CaPbCu4O6 [P21/m]
functional: r2SCAN0
remark: doubtful: the k-points may have missed a band edge, or a crossing of bands
calculated band-gap energy: 0.78 eV

tetragonal SnAg4La5 [P4/mmm], sheared by +1.12% between the [110] and [001] axes
functional: PBEsol
density of electronic states g(E) within roughly 0.2 eV on either side of the Fermi level: 1.046 states/eV per atom
ΔE vs. the undeformed cell: 0.240 meV per atom
τ: 0.261 GPa

monoclinic LiAuK2Te2 [C2/m]
functional: PET-OMat-S (machine-learned potential)
cell volume per atom: 38.6 Å³ per atom

orthorhombic Cd5S3Se2 [Immm]
functional: HSE06
maximum first-shell bond length around cadmium: 2.866 angstrom

3R-molybdenum(IV) selenide, -1% [0001] uniaxial strain
functional: HLE17
remark: doubtful
electron band mass: 0.75 m₀
experimental value: MoSe2 (1H monolayer, P63/mmc): electron mass = 0.8 m_e (monolayer, temperature dependence of Shubnikov-de Haas oscillation amplitude)

Fe3Ru4Si [I4/mmm]
functional: PET-OMat-S (machine-learned potential)
modulus of rigidity (Hill average): 106.0 GPa
isotropic Young's modulus in the Voigt–Reuss–Hill (VRH) scheme: 269.7 GPa
maximum phonon frequency at Γ (simulation cell): 322.6 1/cm
ν_VRH: 0.272
longitudinal wave velocity of the polycrystalline aggregate: 5.933 km/s
shear sound speed (polycrystalline): 3.318 km/s

tetragonal AlNi12As3 [P4/mmm]
functional: r²SCAN
heat of formation: -0.21 eV atom⁻¹

tetragonal Sn2Mn2Ba [I4/mmm]
functional: vdW-DF-cx
calculated band-gap energy: 0.00 eV

tetragonal Al5Ni3PtIr [P4mm]
functional: rSCAN
density of electronic states g(E) within roughly 0.2 eV on either side of the Fermi level: 0.325 states/eV per atom

monoclinic CuAlSSe [C2/m]
functional: PET-OMAD-S (machine-learned potential)
cell volume per atom: 17.9 Å³ per atom

rhombohedral FeLa2LiO6 [R-3], -1.5% [0001] uniaxial strain
functional: PBEsol+SOC
remark: not the ground state
directionally averaged hole effective mass (harmonic mean): 1.241 m₀
maximum site-projected spin moment: 2.272 μ_B
maximum on-site orbital magnetic moment (absolute value): 0.001 μ_B

orthorhombic In5Au8Ni [Amm2]
functional: MACE-MPA-0 (machine-learned potential)
remark: doubtful: it relaxed to a cell whose proportions differ from the given one's by over 8%
cell volume per atom: 19.4 Å³ per atom

trigonal Sb2Ga2P3As [P3m1]
functional: PBEsol
cell volume per atom: 24.4 Å³ per atom

Hf6CoGa2 [P-62m], at 12 GPa
functional: PBEsol
reflectance at 589 nm: 52.12 %
index of refraction n for 589 nm light: 3.495
Im(ñ) at 589 nm: 2.998
index of refraction n for 193 nm light: 1.571
Im(ñ) at 193 nm: 2.366

ScSb3Se4TeS [Pm], at 4.5 GPa
functional: MACE-MPA-0+D3(BJ) (machine-learned potential)
cell volume per atom: 23.9 Å³ per atom

tetragonal Au2PtMg3 [P4/mmm]
functional: OFR2
heat of formation: -0.66 eV atom⁻¹

Ca3TiN3 [Cmcm]
functional: PBEsol
heat of formation: -1.16 eV atom⁻¹

ZrMnPt2 [P4/mmm]
functional: PBEsol
single-crystal elastic constant C12: 159.1 GPa
single-crystal elastic constant C13: 156.3 GPa
single-crystal elastic constant C33: 359.3 GPa
single-crystal elastic constant C44: 119.8 GPa
maximum site-projected spin moment: 2.943 μ_B
M_orb for the most magnetic atomic species: 0.034 μ_B

hexagonal Zn3S2Se [P6_3mc], at 8 gigapascals
functional: B3PW91
calculated smallest direct gap: 3.543 eV

orthorhombic Sn3GeO8 [Pmmm], (010) in-plane biaxial strain of +0.5%
functional: PET-OMat-S+D3(BJ) (machine-learned potential)
cell volume per atom: 11.8 Å³ per atom

monoclinic Al4PtNi7 [Pm]
functional: r2SCAN+rVV10
heat of formation: -0.55 eV atom⁻¹

Ca2IrZnO6 [C2/m]
functional: PET-OMat-S (machine-learned potential)
modulus of rigidity (Hill average): 41.82 GPa
isotropic Young's modulus in the Voigt–Reuss–Hill (VRH) scheme: 113.4 GPa
ν_VRH: 0.355
longitudinal wave velocity of the polycrystalline aggregate: 5.599 km/s
shear sound speed (polycrystalline): 2.652 km/s
Debye characteristic temperature from elastic data: 386.8 K

trigonal GaIn2Ti9N3 [P-3m1]
functional: LAK
remark: doubtful: it includes the strain energy of another functional's geometry
heat of formation: -0.89 eV atom⁻¹

cubic Pt7Si [Fm-3m]
functional: PET-OMAD-S (machine-learned potential)
min. optical phonon freq. at Γ (imag. as negative): -124.5 1/cm